CaCu5-type GdCo₅, uniaxial [0001] strain of -1.5%; PBE; volume: 14 Å³/atom; vs experiment: unstrained GdCo5 (P6/mmm): volume 14.16 Å³/atom (diffraction)
CaMnF2I2 (space group R-3m); PBE; net magnetization: 0.8 μ_B/atom
NbMoN₂Br₂ (space group P6̄m2); optB88-vdW; electronic density of states near the Fermi level (within about 0.2 eV): 0.846 states/eV per atom
HfCrFe₂ (space group P4/mmm), uniaxial [001] strain of -2.4%; PET-MAD-S 1.6 (machine-learned potential); frequency of the lowest Γ-point optical mode (negative values denote imaginary frequencies): 92.41 cm⁻¹
IrCu (space group Pm-3m); SevenNet-l3i5 (machine-learned potential); polycrystalline shear modulus in the Voigt-Reuss-Hill approximation: 56.27 GPa; aggregate Young's modulus Y (VRH): 155.7 GPa; relative energy vs. the C2/m polymorph: -133.6 meV/atom; Voigt-Reuss-Hill Poisson ratio ν_VRH: 0.383
HfNb₂WN₄ (space group Pmm2), biaxial ε∥ = +1%, (001) plane; PET-MAD-S 1.6 (machine-learned potential); strain energy per atom: 3.565 meV/atom; mean biaxial stress (tension positive): 5.258 GPa
In₂AlP₂Sb (space group Imm2); HSE06@PBE; theoretical band-gap energy: 1.0 eV
4H-SiC (space group P63mc), +1.2% shear strain between [11-20] and [1-100]; HSE06@PBE; theoretical direct band gap: 4.383 eV; vs experiment: unstrained SiC (3C, F-43m): smallest direct gap 6.0 eV (298 K)
Zr₃Si₃N₈ (space group P31c); MS2; average electron effective mass: 1.62 m₀
Ba4HfZrTi2O12 (space group I4/mmm), -0.5% biaxial strain in the (001) plane; PET-OMat-S (machine-learned potential); volume: 14 Å³/atom
Cs2PbGeI6 (space group Fm-3m), +2% biaxial strain in the (001) plane; PBEsol; theoretical direct band gap: 0.806 eV
MoS₂ (moly disulfide), 2D form, uniaxial strain εyy = +1%, y in-plane and ⊥ shortest lattice vector; SevenNet-l3i5 (machine-learned potential); frequency of the lowest Γ-point optical mode (negative values denote imaginary frequencies): 244.6 cm⁻¹